Simulation summary

crystal & space group & system & method & remark & result & experimental value \\
\hline
IrAs & P63/mmc & same cell size and shape as CoAs & r²SCAN & - & computed band gap 0.00 eV & - \\
NbMo3S8 & Imm2 & - & LDA & - & volume 17.1 Å³/atom & - \\
strontium zirconate & Imma & - & PBE0@PBE & - & computed smallest direct gap 6.287 eV & - \\
PdAg3 & I4/mmm & +3% axial strain along [001] at fixed cross-section & PBE & - & computed band gap 0.00 eV & - \\
ordered Sn0.5Ge0.5N & Ima2 & [001]–[100] shear strain: +2.4% & PET-MAD-S 1.6 (machine-learned potential) & - & energy relative to the unstrained cell 1.273 meV/atom; shear stress 1.248 GPa & - \\
glaserite-type K1.5Na0.5SeO4 & - & - & PBEsol & - & volume 15.9 Å³/atom & volume = 16.29 Å³/atom (diffraction) \\
tungsten trioxide & Pm-3m & -1% equibiaxial strain in (001) & GW (G0W0@PBE) & - & computed smallest direct gap 2.249 eV & unstrained WO3 (P21/c): smallest direct gap = 3.5 eV (direct optical gap, photoelectrochemical) \\
In5AlP6 & P3m1 & - & GFN1-xTB (tight binding) & - & shear modulus (Hill average) 26.17 GPa; Young's modulus (Hill average) 69.56 GPa; elastic constant C11 103.8 GPa; elastic constant C12 50.93 GPa; elastic constant C13 43.06 GPa; elastic constant C33 130.1 GPa & - \\
ordered Si0.5Sn0.5 & Cm & - & PET-OMat-S (machine-learned potential) & without LO-TO splitting & top optical phonon 409 cm-1 & - \\
SnSi2Ge3 & P3m1 & +0.5% equibiaxial strain in (0001) & r²SCAN & - & strain normal to the (0001) plane -0.186 % & - \\
Hg6S2Se3Te & P3m1 & - & MACE-MPA-0 (machine-learned potential) & - & elastic constant C44 11.39 GPa; Poisson's ratio (Hill average) 0.352; longitudinal speed of sound in a polycrystal 2.807 km/s; transverse speed of sound in a polycrystal 1.340 km/s; elastic Debye temperature 143.2 K & - \\
silicon phosphide & C2/m & - & rVV10 & - & mean distance from the Si site to its 4 nearest neighbours 2.315 Å & - \\
zinc-blende cadmium sulfide & - & pressurized to 8 GPa & Stillinger-Weber (force field) & - & volume 22.2 Å³/atom & CdS (F-43m) at ambient pressure: volume = 24.81 Å³/atom (diffraction) \\
GaGeSbTe4 & I-4m2 & same cell size and shape as ScGeSbTe4 & LDA & - & density of states within about 0.2 eV of the Fermi level 0.515 states/eV per atom & - \\
SrSn2 & P6/mmm & - & SCAN & - & volume 32.5 Å³/atom & - \\
ordered Hf0.5Zr0.5SSe & P-3m1 & - & MACE-MPA-0+D3(BJ) (machine-learned potential) & without LO-TO splitting & top optical phonon 314 cm-1 & - \\